Compound & Space group & System & Functional & Remark & Computed direct band gap [eV] & expt. \\
\hline
Ge & - & - & LAK & - & 0.309 & - \\
CsKNiF$_6$ & F$\bar{4}$3m, cubic & with the lattice vectors of CsRbNiF$_6$ & HSE & - & 4.420 & - \\
rhombohedral MoS$_2$ & - & P = 0.5 GPa & GFN1-xTB (tight binding) & doubtful: it relaxed to a cell whose proportions differ from the given one's by over 8% & 1.399 & - \\
Li2SbVO6 & R-3 & - & GW (G₀W₀@PBE) & - & 3.222 & - \\
Ga$_2$NbSbO$_8$ & Cm, monoclinic & - & PBE0 & - & 5.324 & - \\
Sn3PbO4 & Cm & - & LDA & - & 1.429 & - \\
GaN & P6$_3$/mmc, hexagonal & - & PBE+D3 & - & 1.343 & GaN (hexagonal, P63mc): band gap 3.44 eV (298 K) \\
zinc-blende BP & - & - & HSE06@PBE & - & 4.349 & BP (F-43m): smallest direct gap 4.25 eV (film, photo- and electroreflectance) \\
ScLuF6 & P2/m & - & PBE0 & - & 8.695 & - \\
InAl$_3$O$_6$ & Pm, monoclinic & - & GGA-PBEsol & - & 1.978 & - \\
Sn$_2$OH$_2$ & C2/m, monoclinic & - & rev-vdW-DF2 & - & 0.365 & - \\
Li$_2$Sr$_6$SbAsO$_{12}$ & R$\bar{3}$, rhombohedral & ε$_{biax}$ = +0.8% in the (11$\bar{2}$0) plane & HSE06@PBE & - & 5.119 & - \\